Calculated properties

We ran GGA-PBEsol on tetragonal In3STe2 (space group I4/mmm) (under an applied pressure of 3 GPa) and found that its average volume per atom is 25.6 Å3/atom.

We ran PET-OMat-S (machine-learned potential) on trigonal ordered W0.5Mo0.5N (space group P-3m1) and found that its average volume per atom is 10.2 Å3/atom.

We ran CHGNet 0.3.0 (machine-learned potential) on CuAu-ordered In0.5Ga0.5Sb and found that its average volume per atom is 33.2 Å3/atom.

We ran GGA-PBE on TiNbAl6 (space group P4/mmm) and found that its average volume per atom is 16.0 Å3/atom.

When Ag4Cu3Al (space group Pmm2) is calculated with EAM (force field), the average volume per atom is 15.4 Å3/atom.

We ran GGA-PBE on PdPtSbPb (space group P3m1) and found that its average volume per atom is 22.5 Å3/atom.

When zinc-blende GaN (space group F-43m) is calculated with AM05, the average volume per atom is 11.3 Å3/atom. Experimentally, GaN (P63mc) has a volume of 11.52 Å³/atom (diffraction).

We ran r²SCAN on 2H-CuGaO2 (space group P6_3/mmc) (ε_biax = +2% in the (0001) plane) and found that its average volume per atom is 11.2 Å3/atom. When unstrained CuGaO2 (R-3m) is measured, the volume is 11.32 Å³/atom (diffraction).

We ran MACE-MPA-0 (machine-learned potential) on rhombohedral Fe2IP (space group R-3m) and found that its average volume per atom is 17.4 Å3/atom.

We ran GGA-PBEsol on monoclinic Al3GaN6Sc2 (space group Cm) and found that its average volume per atom is 9.5 Å3/atom.

We ran r²SCAN on orthorhombic IrMoPtW (space group Pmm2) (+2% [001] uniaxial strain) and found that its average volume per atom is 15.2 Å3/atom.

We ran PET-OMat-S (machine-learned potential) on Li2LaIn (space group Fm-3m) and found that its average volume per atom is 22.6 Å3/atom.

We ran GGA-PBE on orthorhombic CdS2Se2Zn3 (space group Cmm2) (ε_biax = +0.8% in the (100) plane) and found that its average volume per atom is 23.4 Å3/atom.

We ran GGA-PBE on TcN (space group Pm-3m) (at 3 GPa) and found that its average volume per atom is 10.8 Å3/atom.

We ran PBE+D3(BJ) on hexagonal AsIn2P2Sc (space group P-6m2) and found that its average volume per atom is 27.2 Å3/atom.

We ran r²SCAN on SnSi7 (space group Cm) (+3% uniaxial strain along [100]) and found that its average volume per atom is 22.1 Å3/atom.

When rhombohedral GeN2Zn (space group R3m) is calculated with PET-MAD-S 1.6 (machine-learned potential), the average volume per atom is 11.5 Å3/atom. In experiments on GeN2Zn (Pna21), the volume is 11.40 Å³/atom (diffraction).

We ran SevenNet-0+D3(BJ) (machine-learned potential) on Ru4Ge3Si (space group R3) and found that its average volume per atom is 13.7 Å3/atom.

When hexagonal Co6MgSi6 (space group P6/mmm) is calculated with MACE-MPA-0 (machine-learned potential), the average volume per atom is 11.9 Å3/atom.

When trigonal FPTa (space group P3m1) (+2% [1-100] uniaxial strain) is calculated with LDA, the average volume per atom is 15.5 Å3/atom.

We ran PET-OMAD-S (machine-learned potential) on orthorhombic C6Nb5Ta (space group Pmm2) and found that its average volume per atom is 11.3 Å3/atom.

When wurtzite InP (space group P63mc) (-1% uniaxial strain along [0001]) is calculated with PET-MAD-S 1.6 (machine-learned potential), the average volume per atom is 25.6 Å3/atom. Experimentally, unstrained InP (F-43m) has a volume of 25.03 Å³/atom (diffraction).

When wurtzite ZnTe (space group P63mc) is calculated with PET-OMAD-S (machine-learned potential), the average volume per atom is 28.0 Å3/atom. Experiment gives it a volume of 27.59 Å³/atom (diffraction).

We ran PET-OMat-S (machine-learned potential) on Mn2SSe (space group P-6m2) (at 10 GPa) and found that its average volume per atom is 14.4 Å3/atom.